Computed values

| compound | space group | case | method | V/N [Å3/atom] | observed |
|---|---|---|---|---|---|
| monoclinic LiAuH2S2 | No. 6 | - | rev-vdW-DF2 | 16.2 | - |
| tetragonal Lu2NO | No. 123 | - | r2SCAN | 13.0 | - |
| tetragonal W2MoGa2 | No. 127 | - | PET-OMAD-S (machine-learned potential) | 14.9 | - |
| tetragonal Pb2IrO4 | No. 123 | - | SevenNet-0 (machine-learned potential) | 17.2 | - |
| monoclinic Ga4NP2As | No. 8 | -1.5% axial strain in the [001] direction | r2SCAN | 18.1 | - |
| SC16 GaAs | No. 205 | +1% axial strain in the [110] direction | bond-order (force field) | 20.8 | unstrained GaAs (F-43m): volume = 22.59 Å³/atom (diffraction) |
| orthorhombic In2Te | No. 42 | - | r2SCAN | 32.8 | - |
| tetragonal ScNbBi | No. 139 | - | r2SCAN | 22.3 | - |
| monoclinic Sr2BiSbO4BrCl | No. 6 | at a pressure of 2 GPa | TPSS | 21.5 | - |
| monoclinic Hf2Zr2RuRh3 | No. 6 | Amm2 configuration, 20% heteroatomic pairs | r2SCAN | 17.7 | - |
| In3AlP2Sb2 | P3m1 | -0.5% biaxial strain in the (10-10) plane | r2SCAN | 28.7 | - |
| monoclinic Fe9CoPt2 | No. 12 | +1.5% (001) biaxial strain | EAM (force field) | 11.7 | - |
| orthorhombic Sc4PAsBi2 | No. 65 | P2/m configuration, 62% heteroatomic pairs | PBEsol | 22.7 | - |
| rhombohedral Hg3Cd2S5 | No. 160 | - | PBEsol | 25.2 | - |
| rhombohedral AsSe2 | No. 166 | - | LDA | 21.8 | - |
| tetragonal Nb8Re | No. 139 | at a pressure of 16 GPa | PET-OMat-S (machine-learned potential) | 16.6 | - |
| InTaO4 | Cmcm | -1.6% biaxial strain in the (001) plane | PET-OMAD-S (machine-learned potential) | 14.5 | unstrained InTaO4 (P2/c): volume = 11.98 Å³/atom (diffraction) |
| tetragonal SrSnO3 | - | - | HSE06 | 13.2 | SrSnO3 (Pnma): volume = 13.13 Å³/atom (diffraction) |
| rhombohedral Ta2W3 | No. 166 | -1.5% axial strain in the [0001] direction | r2SCAN | 16.6 | - |
| Sc2MnGeO6 | R3 | - | PBEsol | 11.0 | - |
| Pd3Ni3Ag2AuSn6 | R3 | - | r2SCAN | 18.1 | - |
| hexagonal Eu2ReTc3 | No. 194 | - | PBE+U | 19.3 | - |
| monoclinic AlSiGe2C3N | No. 6 | - | r2SCAN | 11.2 | - |
| WC-type ZrTe | - | - | PBEsol | 23.4 | volume = 23.68 Å³/atom (diffraction) |